Formula, Symmetry, Case, Functional, Remark, Result, experiment
ordered Mg₀.₅Zn₀.₅Te, No. 156, in the unit cell of CdZnTe₂, DFT (r2SCAN), -, computed bandgap 1.72 eV, -
hexagonal HfPRu, -, "biaxial ε_∥ = -2%, (112̄0) plane", DFT-PBEsol, -, computed bandgap 0.00 eV, "unstrained HfPRu (hexagonal Fe2P type, P-62m): band gap = 0 eV (a metal, no gap)"
ordered GaP₀.₅As₀.₂₅Sb₀.₂₅, No. 160, -, DFT-PBE, -, Hill shear modulus 37.74 GPa; E_VRH 93.79 GPa; second-order elastic constant C11 114.3 GPa; second-order elastic constant C12 38.06 GPa; second-order elastic constant C13 28.10 GPa; second-order elastic constant C33 129.4 GPa, -
P₄Si₃, No. 220, -, DFT-PBEsol, -, N(E) within ~0.4 eV of E_F 0.299 states/eV per atom, -
CdO₄Pb₃, -, "two-dimensional (2D) nanosheet, both in-plane lattice constants changed by +0.8%", HSE06@PBE, -, ionization energy 5.13 eV, -
D022 Al₃Nb, No. 139, shear strain of +1.5% between the [110] and [001] directions, PET-OMat-S (machine-learned potential), -, energy relative to the unstrained structure 1.122 meV atom⁻¹; stress in shear 1.481 GPa, -
AgNi₂Ti, No. 225, -, EAM (force field), without LO-TO splitting, highest optical phonon frequency at Γ 248 cm-1, -
LiPSe₂, No. 9, "biaxial ε_∥ = +2.4%, (100) plane", DFT-PBEsol, -, m_e* 0.36 m_e, -
MoCrSb4, P2/m, -1.5% biaxial strain in the (001) plane, DFT-PBEsol, -, average volume per atom 22.1 Å^3/atom, -
alpha-Bi, -, -, DFT-PBE, -, average volume per atom 36.8 Å^3/atom, "volume = 35.07 Å³/atom (78 K, diffraction)"
Mg2Cd3STe4, Cm, -2.4% uniaxial strain along [010], DFT (LDA), -, computed bandgap 0.87 eV, -
ordered Sn₀.₂Ge₀.₈S₀.₄Se₀.₆, No. 160, "biaxial ε_∥ = +1%, (101̄0) plane", DFT-PBE, -, average volume per atom 24.1 Å^3/atom, -